DFT results

Within r²SCAN, the Rb-Au-In compound Rb$_2$Au$_3$In (space group Pmma) is found to have a net magnetic moment of 0.00 μB/atom.
half-Heusler NiSbSc was studied in r²SCAN, where its lattice thermal conductivity along a at 300 K by the Boltzmann equation in r2SCAN equals 14.39 W/(m K), its lattice thermal conductivity along b at 300 K by the Boltzmann equation in r2SCAN equals 14.39 W/(m K), its lattice thermal conductivity along c at 300 K by the Boltzmann equation in r2SCAN equals 14.39 W/(m K), its free path beyond which half of the heat is carried at 300 K by the Boltzmann equation in r2SCAN equals 45.0 nm, its mean lattice thermal conductivity with one isotope of each element at 300 K by the Boltzmann equation in r2SCAN equals 14.86 W/(m K) and its share of the heat-carrying phonons' scattering that is by four-phonon collisions at 300 K by the Boltzmann equation in r2SCAN equals 4.3 %. When it is measured, the thermal conductivity is 8.1 W/(m K) (295 K, measured total).
Within HSE06 with independent particles, Mg$_3$NiO$_4$ (magnesium nickel oxide) (space group Pm$\bar{3}$m) is found to have a Abbe number on HSE06's bands of 42.8 and an electronic permittivity by independent particles on HSE06's bands of 3.25.
Within r²SCANh, TlPbCuAs2S5 (space group P-1) is found to have a net magnetic moment of 0.00 μB/atom.